SCAN+rVV10 gives the Hf-Cr-Ru-Al compound HfCrRuAl (space group F4̄3m, No. 216) (spins up-up-down-down) a highest spin moment of any atom of 2.840 μB and a magnetic energy difference ΔE vs. the FM-start calculation of 213.3 meV per Cr atom.
r²SCAN predicts that the cesium sodium iron bromide Cs₂NaFeBr₆ (space group Fm3̄m, No. 225) (remark: not the ground state) has a highest spin moment of any atom of 4.005 μB.
HSE06 gives the thallium uranium fluoride TlUF₆ (space group R3̄, No. 148) a highest spin moment of any atom of 1.075 μB.
HSE06 gives Co2 O4 Pd1 Si1 (space group Fmm2, No. 42) (-3% biaxial strain in the (001) plane) a highest spin moment of any atom of 2.616 μB.
r2SCANh gives scheelite GdAsO₄ a highest spin moment of any atom of 6.909 μB.
PBEsol0 predicts that the cesium lithium titanium chloride Cs₂LiTiCl₆ (space group P3̄m1, No. 164) has a highest spin moment of any atom of 0.865 μB.
HSE06 gives the ruthenium titanium oxide RuTi₂O₆ (space group P312, No. 149) (on the lattice of TaTi2O6) a highest spin moment of any atom of 1.474 μB.
r²SCAN predicts that the cesium iron hydride Cs₂FeH₄ (space group I4/mmm, No. 139) has a highest spin moment of any atom of 2.019 μB.
HSE06 predicts that the strontium osmium iron oxide SrOsFeO₆ (space group P3̄1m, No. 162) (remark: not the ground state) has a highest spin moment of any atom of 2.766 μB.
HSE06+D3(BJ) gives the vanadium tin tantalum sulfide VSnTaS₆ (space group Cm, No. 8) a highest spin moment of any atom of 1.778 μB.
r²SCAN predicts that TiAlTa2O8 (space group I-4) has a highest spin moment of any atom of 0.807 μB.
LDA gives FeTeCl7 (space group P1) (at 8 GPa) a highest spin moment of any atom of 3.493 μB and a m_h* (harmonic average over directions) of 2.689 m_0.
HISS gives Al2 Ge1 Mn1 O6 (space group R3, No. 146) (on the lattice of MnAl2SnO6) a highest spin moment of any atom of 4.394 μB.
PBEsol gives the nickel titanium oxide Ni₂Ti₃O₈ (space group C2/m, No. 12) a highest spin moment of any atom of 1.488 μB.
HSE06 predicts that the iron bismuth fluoride FeBi₂F₈ (space group C2/m, No. 12) (+1.5% biaxial strain in the (001) plane) has a highest spin moment of any atom of 3.604 μB, an energy difference ΔE with respect to the unstrained lattice of 2.293 meV/atom and a mean in-plane normal stress in the tension-positive convention of 1.620 GPa.
PBEsol gives the vanadium nickel nitride V₃NiN (space group Pm3̄m, No. 221) (on the lattice of V3PtN) a highest spin moment of any atom of 0.000 μB, a polycrystalline Poisson's ratio ν (Hill average) of 0.302, a longitudinal sound velocity v_l (polycrystalline) of 7.186 km/s, a polycrystalline transverse sound velocity of 3.828 km/s and a Debye temperature from elastic wave velocities of 560.1 K.
MS-PBEl predicts that the barium titanium indium oxide BaTi₂InO₆ (space group Cm, No. 8) has a highest spin moment of any atom of 0.347 μB.
r2SCAN+rVV10 gives the thallium manganese chloride Tl₃MnCl₅ (space group I4/mcm, No. 140) a highest spin moment of any atom of 4.376 μB.
r²SCAN gives C2 Cr1 Fe1 Na6 O14 Si2 (space group Pm, No. 6) (remark: not the ground state) a highest spin moment of any atom of 4.011 μB.
HSE06 predicts that the cesium osmium bromide CsOsBr₆ (space group R3̄m, No. 166) (at 1 GPa) has a highest spin moment of any atom of 2.209 μB.
HSE06 predicts that the cesium sodium manganese hydride Cs₂NaMnH₆ (space group P3̄m1, No. 164) (+3% biaxial strain in the (0001) plane, other dimensions held) has a highest spin moment of any atom of 2.141 μB.
HSE06 predicts that PbMoF6 (space group P312) (-1.5% uniaxial strain along [0001]) has a highest spin moment of any atom of 1.728 μB, an energy difference ΔE with respect to the unstrained lattice of 0.300 meV/atom and a stress along the uniaxial loading direction (positive for tension) of -0.448 GPa.
PBEsol+SOC predicts that the chromium bismuth oxide CrBiO₃ (space group Pm3̄m, No. 221) has a highest spin moment of any atom of 2.443 μB and a maximum absolute local orbital moment of 0.063 μB. Experiment gives CrBiO3 (C2/c) an ordered moment of 2.55 μB (for Cr, by neutron diffraction).
TASK predicts that the cerium bromide CeBr₃ (space group Cmcm, No. 63) has a highest spin moment of any atom of 1.018 μB.